Simulation summary

Calculations on hexagonal Co2Ge (P63/mmc) with PBE yield an atomic volume of 11.6 Å3/atom.
With PBEsol, we obtain for BaAgAs (P63/mmc) (+3% biaxial strain in the (10-10) plane, other dimensions held) an elastic strain energy of 16.66 meV atom⁻¹ and a mean in-plane normal stress in the tension-positive convention of 3.078 GPa.
With PBE, we obtain for ordered Ga<sub>0.6</sub>Al<sub>0.4</sub>P<sub>0.4</sub>As<sub>0.6</sub> (Imm2) an a of 3.995 Å, a b lattice parameter of 19.96 Å, a c lattice constant of 5.643 Å, a D<sub>calc</sub> of 4.058 g/cm^3 and a mean nearest-neighbour (NN) spacing of 2.417 Å.
With r2SCAN, we obtain for ScAuGe (P63mc) (at 15 GPa) an atomic volume of 16.8 Å3/atom. Experimentally, ScAuGe (P63mc) at ambient pressure has a volume of 18.34 Å³/atom (diffraction).
With PBE, we obtain for GaSb-I (remark: without LO-TO splitting) a highest-frequency Γ mode without LO–TO splitting of 213 cm^-1. As measured, it has a highest zone-centre phonon of 226 cm⁻¹ (by Raman scattering, on a bulk sample).
With PBE, we obtain for a two-dimensional (2D) nanosheet of ZrSSe (on the lattice of SnSSe) an E<sub>vac</sub> − E<sub>VBM</sub> of 5.97 eV.
Calculations on Mg<sub>4</sub>CuGaO<sub>6</sub> (P2/m) (at 2 GPa) with mBJ yield a calculated smallest valence-to-conduction band gap at the same k-point of 1.160 eV.
With HSE06@PBE, we obtain for ordered In<sub>0.25</sub>Ga<sub>0.25</sub>Al<sub>0.5</sub>P (P-42m) (-3.6% uniaxial strain along [001]) a calculated band-gap energy of 2.12 eV.
With MS2, we obtain for Sn (Imma) an electronic density of states near the Fermi level (within about 0.4 eV) of 0.507 states/eV per atom.
With PBE, we obtain for In<sub>3</sub>Ga<sub>4</sub>P<sub>7</sub> (R3m) (-3% biaxial strain in the (0001) plane) a calculated band-gap energy of 0.82 eV.
With PET-MAD-S 1.6 (machine-learned potential), we obtain for NbP (P6<sub>3</sub>/mmc) (remark: doubtful: it relaxed to a cell whose proportions differ from the given one's by over 8%) an atomic volume of 16.1 Å3/atom.
With MS2, we obtain for antifluorite Mg<sub>2</sub>Sn an atomic volume of 25.8 Å3/atom. In experiments on it, the volume is 25.73 Å³/atom (diffraction).